Calculations on Ge2SiN4 (No. 11) (+1.5% biaxial strain in the (001) plane) with GGA-PBE yield a harmonic mean of the directional hole effective masses of 1.289 m0 and an average in-plane normal stress (+ tensile, − compressive) of 5.342 GPa.

Calculations on W2PtGe5 (No. 123) with GGA-PBEsol yield a heat of formation of 0.39 eV per atom.

With GGA-PBEsol, we obtain for Pb2HfRuO6 (I4/m) a ρ of 10.20 g cm⁻³, an average nearest-neighbour interatomic distance of 2.117 Å, a lattice constant a of 5.644 Å, a cell parameter along the c axis of 8.071 Å and an average of the 12 shortest interatomic distances from the Pb site of 2.838 Å.

With GLLB-SC, we obtain for Au2BiAsO8 (No. 5) a CBM effective mass of 1.70 m0.

With GGA-PBEsol, we obtain for Ba2SnTiO6 (No. 123) (started as P4/mmm) (remark: doubtful: it includes the strain energy of another functional's geometry) a heat of formation of -2.76 eV per atom.

Calculations on VTaO4 (No. 65) (at 10 GPa) with GGA-PBEsol yield a N(E) within ~0.2 eV of EF of 0.551 states/eV per atom, a spin polarization near EF of 86.37 % and a highest spin moment of any atom of 1.608 Bohr magnetons.

Calculations on Pt2WGa (Fm-3m) with WC yield a N(E) within ~0.2 eV of EF of 0.802 states/eV per atom and a Fermi velocity averaged over the Fermi surface of 4.449 10⁵ m/s.

Calculations on InAlC (No. 216) with MACE-MPA-0 (machine-learned potential) (remark: without LO-TO splitting) yield a highest phonon wavenumber at q = 0 (without LO–TO splitting) of 210 cm^-1.

With rev-vdW-DF2, we obtain for Ga2SbBN4 (No. 187) a volume of 14.8 A^3/atom.

Calculations on cassiterite (SnO2) (+1.5% biaxial strain in the (110) plane, other dimensions held) with HSE yield a calculated Eg^dir of 2.063 eV. In experiments on SnO2 (P42/mnm), the band gap is 3.6 eV (n-type).

With GGA-PBE, we obtain for AuCuHgI4 (No. 16) a frequency of the lowest Γ-point optical mode (negative values denote imaginary frequencies) of 19.17 cm^-1.

Calculations on β-tridymite SiO2 (P63/mmc) (-1% biaxial strain in the (11-20) plane) with PBE+D3(BJ) yield a volume of 17.1 A^3/atom. When unstrained SiO2 (P63/mmc) is measured, the volume is 15.23 Å³/atom (diffraction).